Computed values

Task: estimate the PBEsol result for CoNbO<sub>4</sub> (cobalt niobium oxide) (space group C2/m).
Answer: mean atomic volume 12 Å3/atom
When it is measured, the volume is 11.76 Å³/atom (diffraction).

Q: What does r²SCAN give for Zn<sub>3</sub>CdS<sub>2</sub>SeTe (space group Cm)?
A: The average bond length from Cd to its 4 closest atoms is 2.614 Å and the average bond length from Zn to its 4 closest atoms is 2.465 Å.

Task: estimate the PET-OMat-S (machine-learned potential) result for ZnCd<sub>3</sub>S<sub>2</sub>Se<sub>2</sub> (space group Fmm2).
Answer: enthalpy of formation -0.7 eV atom⁻¹

Q: What does HSE06 give for a free-standing 2D crystal of HfSn<sub>2</sub>S<sub>3</sub>Se<sub>3</sub> (remark: doubtful: it includes the strain energy of another functional's geometry)?
A: The mixing energy relative to isostructural SnSSe and HfSSe sheets is 15.77 meV per atom.